Computed values

Tersoff (force field) gives ordered Ge₀.₇Si₀.₃ [R3m, #160] (+3% uniaxial strain along [0001]) a ΔE vs. the undeformed cell of 9.541 meV per atom and a σ_uniaxial (tensile > 0) of 4.599 GPa.
DFT-PBE gives Ti₃Pt₃Ge₂Si [I-4m2, #119] (+3% biaxial strain in the (001) plane) an electron effective mass m* of 0.50 m0.
PET-MAD-S 1.6+D3(BJ) (machine-learned potential) gives WSSe [P-3m1, #164] (+1% biaxial strain in the (0001) plane) a ΔE vs. the undeformed cell of 3.305 meV per atom and a half-trace of the in-plane stress tensor (compression negative) of 2.716 GPa.
DFT-HSE06 predicts that Sr₂TiSnO₆ [I4/m, #87] (at 6 GPa) has a calculated smallest valence-to-conduction band gap at the same k-point of 4.775 eV.
DFT-PBEsol gives cubic BaCl2 [Fm-3m] (+0.5% uniaxial strain along [001]) a static k value of 7.5. Experimentally, unstrained BaCl2 (Pnma) has a static permittivity of 11.4 (293 K, anhydrous, at 60 MHz).
DFT-PBEsol gives Al₂Ga₂SbBi₃ [Pm, #6] an average nearest-neighbor distance at the 12-coordinate Al site of 3.411 Å.
DFT-PBEsol predicts that ZnInGaTe₄ [C2, #5] (+1.5% biaxial strain in the (001) plane) has an orientationally averaged effective hole mass (harmonic average) of 0.175 m0, a ΔE vs. the undeformed cell of 2.939 meV per atom and a half-trace of the in-plane stress tensor (compression negative) of 1.036 GPa.
SCAN predicts that lanthanum yttriate [P3m1, #156] has an enthalpy of formation of -3.84 eV atom⁻¹.
DFT-PBEsol predicts that wurtzite CdSe [P63mc] (-1.6% biaxial strain in the (11-20) plane) has a volume of 27.9 A^3/atom. Experiment gives unstrained CdSe (P63mc) a volume of 28.05 Å³/atom (diffraction).
DFT (LDA) predicts that Co2ZrSi2 [I4/mmm] (-0.75% uniaxial strain along [110]) has a frequency of the lowest Γ-point optical mode (negative values denote imaginary frequencies) of 176.3 cm-1.
PBE+D3(BJ) gives SbScSeTe₂ [R3m, #160] (remark: doubtful) an electronic density of states near the Fermi level (within about 0.2 eV) of 0.021 states/eV per atom.
DFT (LDA) gives a two-dimensional crystal of GeBiSbS₄ (+1% biaxial strain in its plane) (remark: doubtful) an ionization potential (IP) of 5.78 eV.
DFT-PBE gives Sn₅Ge [Cm, #8] (+1.2% biaxial strain in the (010) plane) a calculated band gap Eg of 0.00 eV.
SevenNet-l3i5 (machine-learned potential) gives Au₄GaPb [R3, #146] (at 6 GPa) a volume of 19.5 A^3/atom.
DFT-PBEsol gives Cs₂AgGaCl₆ [P4/mmm, #123] an enthalpy of formation of -1.37 eV atom⁻¹.
DFT-r2SCAN gives tantalum dioxide fluoride [P4/mmm, #123] a volume of 15.2 A^3/atom.
DFT-PBE predicts that FeB-type hafnium monosilicide [Pnma, #62] (-0.5% uniaxial strain along [100]) has a unit-cell edge length a of 6.863 Å, a cell length b of 3.800 Å, a c-axis length of 5.249 Å, a density ρ of 10.02 g/cm3, a ⟨dNN⟩ of 2.592 Å and a min. Hf–1NN distance of 2.710 Å. Experimentally, HfSi (Pnma) has a = 6.889, b = 3.772, c = 5.223 Å (diffraction, on the paper's own axes). Experimentally, unstrained HfSi (FeB type, Pnma) has a density of 10.27 g/cm³.
DFT-PBE predicts that CoNiGeSi [P2₁, #4] (-0.5% biaxial strain in the (100) plane) has a unit-cell edge length a of 4.588 Å, a cell length b of 4.566 Å, a c-axis length of 4.562 Å, a density ρ of 7.589 g/cm3, a ⟨dNN⟩ of 2.357 Å and a min. Ge–1NN distance of 2.408 Å.
DFT-PBE predicts that a two-dimensional crystal of nickelous chloride has an ionization potential (IP) of 6.64 eV.
DFT-r2SCAN predicts that ordered LuSe₀.₇₅S₀.₂₅ [Pm-3m, #221] has a calculated band gap Eg of 0.00 eV.
DFT-PBEsol gives BaSrF₂Br₂ [R-3m, #166] an electron effective mass m* of 0.88 m0.
revPBE predicts that GeSn₂N₄ [I-42d, #122] (at 16 GPa) has a calculated smallest valence-to-conduction band gap at the same k-point of 1.494 eV.
DFT-PBEsol predicts that ordered Sn₀.₅Si₀.₅O₂ [Cmmm, #65] has a calculated smallest valence-to-conduction band gap at the same k-point of 2.342 eV.
MACE-MPA-0 (machine-learned potential) predicts that HgMnS₂ [P3m1, #156] (remark: not the ground state) has an enthalpy of formation of -0.34 eV atom⁻¹.